In experiments on LaCuSO (P4/nmm), the volume is 17.00 Å³/atom (diffraction). LaCuSO [R3m] was studied in r2SCAN, where its mean atomic volume equals 23 Å³ per atom. A Ga-for-Hg substitution (Ga$_\text{Hg}$) (site 3 of 3) in Cd$_{2}$Hg$_{3}$Zn$_{2}$Te$_{7}$ [P1] (1 in 6) was studied in PET-OMAD-S+D3(BJ) (machine-learned potential), where its energy of substitution equals -0.2 eV. Within r2SCAN, a neutral missing S atom (v$_\text{S}$) (next to 4 Zn) in ordered Hg$_{0.2}$Zn$_{0.8}$S$_{0.4}$Te$_{0.6}$ [Cm] (30-atom cell, from the pure elements) is found to have an energy of formation of 3.7 eV. Pt substituting for Ir in IrO2 [P42/mnm] (1 in 8) was studied in optB88-vdW (remark: doubtful: it includes the strain energy of another functional's geometry), where its energy of substitution equals 1.3 eV. Within PBEsol, the IrCo (10$\bar{1}$1) surface [R$\bar{3}$m] (6.8 Å film) is found to have a surface energy per unit area of 2.8 J m⁻². A sheet of ScBi2SbSe6 [Cm] (1 layer) was studied in r²SCAN+D3(BJ), where its E$_{form}$ equals -0.7 eV atom⁻¹. Within r2SCAN, the ordered K$_{0.5}$Li$_{0.5}$CuCl$_{2}$ (100) surface [I222] (12.7 Å film) is found to have an ionization potential of 5.7 eV. Ba$_{3}$Sr$_{2}$CaO$_{6}$ [C2] was studied in vdW-DF-C09 (remark: doubtful: it includes the strain energy of another functional's geometry), where its E$_{form}$ equals -3.1 eV atom⁻¹.